Computed values

Ge3SeTe2 (Pmmn), +2% biaxial strain in the (100) plane by DFT-HSE06 -> cell parameter a 4.122 Å, b-axis lattice constant 12.67 Å, unit-cell parameter c 6.133 Å, density ρ 5.725 g cm⁻³, mean NN distance 2.695 Å, minimum first-shell distance around Ge 2.491 Å
Ni3Sn4 (C2/m), under uniaxial strain of -1.2% in the [100] direction by DFT-r2SCAN -> cell parameter a 12.04 Å, b-axis lattice constant 4.075 Å, unit-cell parameter c 5.216 Å, density ρ 8.757 g cm⁻³, mean NN distance 2.583 Å, minimum first-shell distance around Sn 2.520 Å; vs measured: Ni3Sn4 (C2/m): a = 12.214, b = 4.06, c = 5.219 Å (diffraction, on the paper's own axes); unstrained Ni3Sn4 (C2/m): density 8.64 g/cm³